First-principles data

Within LDA, Al2TeSe [R3m] is found to have a calculated VBM–CBM gap of 0.8 eV.

Within LDA, Mo₃ZrS₈ [P-6m2] is found to have a calculated VBM–CBM gap of 0.0 eV.

VNBr [Cmmm] was studied in PBE, where its calculated VBM–CBM gap equals 0.0 eV.

Within LAK, Sr₂HfPbO₆ [Pmm2] is found to have a calculated VBM–CBM gap of 1.4 eV.

Within PBEsol, ordered In₂S₂.₅Se₀.₅ [C2] (ε_[100] = +1%, uniaxial) is found to have a calculated VBM–CBM gap of 0.3 eV.

ordered GaP₀.₅Sb₀.₅ [P3m1] ((0001) in-plane biaxial strain of +2%) was studied in PBE+D3, where its calculated VBM–CBM gap equals 0.0 eV.

Within PBE+D3(BJ), BiSbTe₃ [Cm] (remark: doubtful: the gap is so narrow that the bands may be crossed or inverted) is found to have a calculated VBM–CBM gap of 0.1 eV.

As measured, WSSe (R3m) has an optical gap of 1.84 eV (film, 1 layer, photoluminescence band centre). Within HSE06@PBE, WSSe [R3m] is found to have a calculated VBM–CBM gap of 1.3 eV.

Experimentally, unstrained NiMn (L1_0, P4/mmm) has a band gap of 0 eV (a metal, no gap). NiMn [P4/mmm] (+1.5% [001] uniaxial strain, lateral dimensions fixed) was studied in r²SCAN, where its calculated VBM–CBM gap equals 0.0 eV.

WMo2O6 [P3m1] was studied in PBE0@PBE, where its calculated VBM–CBM gap equals 1.9 eV.

Fe3AlH [Pm-3m] (-1.6% uniaxial strain along [110]) was studied in LDA, where its calculated VBM–CBM gap equals 0.0 eV.

Within LDA (VWN), BiSbSe₃ [R3m] ((0001) in-plane biaxial strain of +1%) is found to have a calculated VBM–CBM gap of 0.0 eV.

Within LDA, Ba₃Al₂Si₂ [Immm] ((001) in-plane biaxial strain of +1%) is found to have a calculated VBM–CBM gap of 0.0 eV.

Pb₂SnTiO₆ [R3m] was studied in PBEsol+U, where its calculated VBM–CBM gap equals 2.7 eV.

GeSi4C [Imm2] was studied in LDA, where its calculated VBM–CBM gap equals 0.0 eV.

InAlSb2 [P3m1] (-1.2% biaxial strain in the (0001) plane) was studied in r2SCAN+D3(BJ), where its calculated VBM–CBM gap equals 0.7 eV.